Computed values

When Mn3Rh2Se8 (space group C2/m) is calculated with DFT-r2SCAN, the mean atomic volume is 21.8 Å^3/atom.
When tetragonal Fe4 Ti5 Zn1 (space group P4/mmm) is calculated with DFT-r2SCAN, the mean atomic volume is 13.4 Å^3/atom.
When CaB5O8(OH)·H2O (space group P21/c) is calculated with r2SCAN+rVV10, the mean atomic volume is 9.4 Å^3/atom. In the lab, it shows a volume of 9.61 Å³/atom (diffraction).
When monoclinic vanadium tetraphosphide (space group C2/c) is calculated with DFT-r2SCAN, the mean atomic volume is 16.3 Å^3/atom.
We ran DFT-r2SCAN on cubic B6 Co22 Sb1 (space group Fm-3m) and found that its mean atomic volume is 9.9 Å^3/atom.
When Y2TiRuSi2 (space group P-4m2) is calculated with DFT-r2SCAN, the mean atomic volume is 19.4 Å^3/atom.
We ran DFT-r2SCAN on La4Pt3Ga16 (space group P4/mmm) and found that its mean atomic volume is 19.7 Å^3/atom.
We ran DFT-r2SCAN on trigonal Al1 La1 Mo1 O6 (space group P312) and found that its mean atomic volume is 12.7 Å^3/atom.